DFT results

Sn2Si2CGe3 in R3m, Bi atom occupying a Ge lattice site (site 1 of 3), 1 in 12; PBEsol; lattice constant a 3.956 Å; lattice constant c 39.06 Å; mean distance from the doped site to its 4 nearest neighbours 2.703 Å; change in volume per atom 2.442 %
HfNbSeSTe2, sheet; PBEsol; lattice constant a 7.180 Å; lattice constant b 12.48 Å; height between the outermost atoms 3.836 Å
BaTaO3 in Pm-3m; PBEsol; lattice constant a 4.068 Å; density 9.037 g/cm³; mean distance to the nearest neighbour 2.202 Å; mean distance from Ta to its 6 nearest neighbours 2.034 Å
PtNiGeSi in P4mm; PBEsol; lattice constant a 3.317 Å; lattice constant c 4.959 Å; density 10.79 g/cm³; mean distance to the nearest neighbour 2.440 Å; shortest distance between two atoms 2.421 Å
TiVO4 in P-421m; PBEsol; lattice constant a 4.562 Å; lattice constant c 5.771 Å; density 4.503 g/cm³; mean distance to the nearest neighbour 1.898 Å; mean distance from V to its 6 nearest neighbours 1.912 Å
WCuAl4 in Cmme, Li atom occupying a Cu lattice site, 1 in 6; PBEsol; lattice constant a 5.263 Å; lattice constant b 8.784 Å; lattice constant c 8.599 Å; mean distance from the doped site to its 10 nearest neighbours 2.598 Å; change in volume per atom 0.718 %
Al4NPAs2 in Cm; r²SCAN; lattice constant a 13.78 Å; lattice constant b 3.755 Å; lattice constant c 6.469 Å
Li2SnWO6 in R3; r²SCAN; lattice constant a 5.129 Å; lattice constant c 13.70 Å
Ga5AlN6 in P3m1, P substituting for N (site 5 of 6), 1 in 24; PBEsol; lattice constant a 3.201 Å; lattice constant c 15.62 Å; mean distance from the doped site to its 4 nearest neighbours 2.184 Å; change in volume per atom 3.023 %
In3N2As in P63mc, Si atom occupying an As lattice site, 25% Si; PBE; lattice constant a 3.742 Å; lattice constant c 19.57 Å; mean distance from the doped site to its 4 nearest neighbours 2.629 Å; change in volume per atom -0.786 %
Co2HfSi2 in I4/mmm; PBEsol; lattice constant a 3.687 Å; lattice constant c 9.520 Å; density 9.046 g/cm³; mean distance to the nearest neighbour 2.341 Å; shortest distance between two atoms 2.213 Å
C54-titanium disilicide; PBE; lattice constant a 4.804 Å; lattice constant b 8.261 Å; lattice constant c 8.563 Å; vs observed: a = 4.8, b = 8.268, c = 8.552 Å (diffraction, on the paper's own axes)
spinel LiTi2O4, Cl atom occupying an O lattice site, 6.25% Cl; r²SCAN; lattice constant a 8.489 Å; mean distance from the doped site to its 4 nearest neighbours 2.433 Å; change in volume per atom 3.810 %
HgBa2CuO4 in P4/mmm, Li atom occupying a Cu lattice site, 1 in 4; PBEsol; lattice constant a 3.875 Å; lattice constant c 9.574 Å; mean distance from the doped site to its 4 nearest neighbours 2.020 Å; change in volume per atom -0.334 %
HfSnS4 in P-3m1, In atom occupying a Sn lattice site, 1 in 4; PBE+D3(BJ); lattice constant a 3.642 Å; lattice constant c 11.44 Å; mean distance from the doped site to its 6 nearest neighbours 2.609 Å; change in volume per atom -1.072 %
HfZr, (11-20) film, about 10 Å thick; PBE; lattice constant a 5.127 Å; lattice constant b 5.572 Å; mean distance to the nearest neighbour 3.044 Å; height between the outermost atoms 7.795 Å
Ba2TiRuO6 in Fm-3m, Ta atom occupying a Ti lattice site, 1 in 4; PBEsol; lattice constant a 7.966 Å; mean distance from the doped site to its 6 nearest neighbours 1.980 Å; change in volume per atom 1.086 %
Li2NbBiO6 in R3; PBEsol; lattice constant a 5.345 Å; lattice constant c 14.31 Å
zinc-blende ZnS, P atom occupying a S lattice site, 25% P; r²SCAN; lattice constant a 5.396 Å; mean distance from the doped site to its 4 nearest neighbours 2.317 Å; change in volume per atom 0.505 %
CoNiCu2 in P4mm, Au atom occupying a Cu lattice site (next to 8 Cu and 4 Ni), under -3.6% of biaxial strain in the (001) plane, 1 in 18; LDA; lattice constant a 2.359 Å; lattice constant c 7.392 Å; mean distance from the doped site to its 12 nearest neighbours 2.516 Å; change in volume per atom 1.284 %
chalcopyrite copper gallium diselenide, Pb atom occupying a Ga lattice site, 1 in 8; LDA; lattice constant a 5.560 Å; lattice constant c 11.15 Å; mean distance from the doped site to its 4 nearest neighbours 2.736 Å; change in volume per atom 2.686 %
CuSn3O4 in P4mm; rev-vdW-DF2; lattice constant a 3.847 Å; lattice constant c 8.999 Å
CaCu5-type LaCu5, Au atom occupying a Cu lattice site (8-fold site), 6.67% Au; PBEsol; lattice constant a 5.124 Å; lattice constant c 4.073 Å; mean distance from the doped site to its 8 nearest neighbours 2.634 Å; change in volume per atom 2.265 %
SrAu2 in P6/mmm; PBE; lattice constant a 4.800 Å; lattice constant c 3.937 Å
AgPdAl2 in Fm-3m; PBE; lattice constant a 6.269 Å
In4PAsSb2 in Pmm2; PBEsol; lattice constant a 4.437 Å; lattice constant b 4.437 Å; lattice constant c 12.43 Å
AuSbTe2 in R3m; PBE; lattice constant a 4.243 Å; lattice constant c 21.47 Å; density 8.542 g/cm³; mean distance to the nearest neighbour 2.911 Å; shortest distance between two atoms 2.818 Å
Mg2Zn3O5 in R3m, Al atom occupying a Zn lattice site (site 3 of 3), 11.1% Al; PBEsol; lattice constant a 3.233 Å; lattice constant c 39.30 Å; mean distance from the doped site to its 4 nearest neighbours 1.804 Å; change in volume per atom -0.017 %
TiSeTe, two-dimensional structure; PBEsol; lattice constant a 3.543 Å; mean distance to the nearest neighbour 2.613 Å; height between the outermost atoms 3.382 Å; mean distance from Ti to its 6 nearest neighbours 2.660 Å
gallium phosphide, Mg atom occupying a Ga lattice site, 1 in 16; PBE; lattice constant a 5.522 Å; mean distance from the doped site to its 4 nearest neighbours 2.488 Å; change in volume per atom 0.994 %
HfO2 in P42/nmc, Ti substituting for Hf, under -3% of biaxial strain in the (001) plane, 1 in 8; PBE; lattice constant a 3.481 Å; lattice constant c 5.308 Å; mean distance from the doped site to its 4 nearest neighbours 1.883 Å; change in volume per atom -0.577 %
Zr2Ti3N5 in I4/mmm, C atom occupying a N lattice site (next to 1 Ti and 5 Zr), 10% C; r²SCAN; lattice constant a 3.133 Å; lattice constant c 21.95 Å; mean distance from the doped site to its 6 nearest neighbours 2.235 Å; change in volume per atom 0.861 %